First-principles data

Within SCAN, hcp Zn in P63/mmc is found to have an elastic stiffness constant C33 of 60.6 GPa, an elastic stiffness constant C44 of 39.2 GPa and an elastic stiffness constant C66 of 84.3 GPa. In the lab, it shows a C33 of 61 GPa (hcp, single crystal, 298 K), a C44 of 40 GPa (hexagonal, single crystal, 298 K) and a C66 of 67 GPa (hcp, single crystal).
Within MS2, Tl2O in R-3m is found to have a volume of 22.4 Å^3/atom. In experiments on it, the volume is 22.51 Å³/atom (diffraction).